First-principles data

formula  symmetry  system  functional  remark  result  lab value
tetragonal Ag8O3S  P-42m  -  MACE-MPA-0 (machine-learned potential)  doubtful: it relaxed to a cell whose proportions differ from the given one's by over 8%; without LO-TO splitting  ω_max(Γ) 475 cm-1  -
L12 Ag3In  Pm-3m  -  DFT (LDA)  -  lattice parameter along the a axis 4.090 Å; crystallographic density Dx 10.64 g cm⁻³; ⟨dNN⟩ 2.892 Å  a = 4.144 Å (diffraction)
tetragonal Ru-Al compound RuAl2  I4/mmm  +0.5% isotropic strain within the (001) plane  DFT (PBE)  -  calculated energy gap 0.00 eV  unstrained RuAl2 (Fddd): band gap 0.3 eV (polycrystal, 95% dense, Arrhenius fit of resistivity above 500 K)
orthorhombic Ga2AlAs3 (gallium aluminum arsenide)  Imm2  ε_[010] = +2%, uniaxial  DFT (PBEsol)  -  strain energy per atom 2.853 meV/atom; applied uniaxial stress (σ > 0 for tension) 2.029 GPa  -
orthorhombic Co-Ti-Ni-Al compound CoTiNiAl  Pmmm  at the lattice parameters of CoPtNiAl  DFT (r2SCAN)  -  total magnetic moment per atom 0.00 Bohr magnetons per atom  -
monoclinic YLaAl2O6 (yttrium lanthanum aluminum oxide)  P21/c  -  HSE06@PBE  -  calculated energy gap 5.03 eV  -
Mg2LaTe3F  P-6m2  +1.6% biaxial strain in the (0001) plane  DFT (PBEsol)  -  calculated minimum direct energy gap 1.325 eV  -
monoclinic Ti3Mo5CN7  Cm  -  RPBE  doubtful: it includes the strain energy of another functional's geometry  ΔHf -0.60 eV atom⁻¹  -
CuCdInO3  P3m1  at 5 GPa  DFT (PBEsol)  -  volume 11.6 Å³ per atom  -
tetragonal Cu-Al compound CuAl  P4/mmm  at the lattice parameters of TiAl  DFT (PBEsol)  -  ⟨dNN⟩ 2.796 Å; average of the 12 shortest interatomic distances from the Cu site 2.814 Å  -
GeSi3  P3m1  -2% biaxial strain in the (10-10) plane  DFT (LDA)  -  lowest zone-center optical phonon frequency (negative if imaginary) 76.05 cm-1  -
tetragonal Ni2SeO  P4/mmm  -  LAK  -  DOS near EF (about ±0.2 eV) 0.237 states/eV per atom; average band velocity magnitude at EF 5.292 10⁵ m/s; spin polarization around the Fermi energy -40.63 %; maximum local spin moment 1.594 Bohr magnetons  -
cubic Cd-Zn-Sn compound CdZn2Sn  F-43m  -  DFT (PBE)  -  average band velocity magnitude at EF 10.72 10⁵ m/s  -
PtSiCSn  P3m1  +1.5% biaxial strain in the (0001) plane, other dimensions held  DFT (LDA)  -  DOS near EF (about ±0.2 eV) 0.337 states/eV per atom  -
rhombohedral ordered Cd0.4Hg0.6Se0.6Te0.4  R3m  -  MACE-MPA-0 (machine-learned potential)  -  lowest zone-center optical phonon frequency (negative if imaginary) 17.97 cm-1  -
BaSrZr2O6  Pmm2  +2.4% uniaxial strain along [001], other dimensions held  DFT (LDA)  doubtful  mh* (harmonic average over directions) 1.747 m₀  -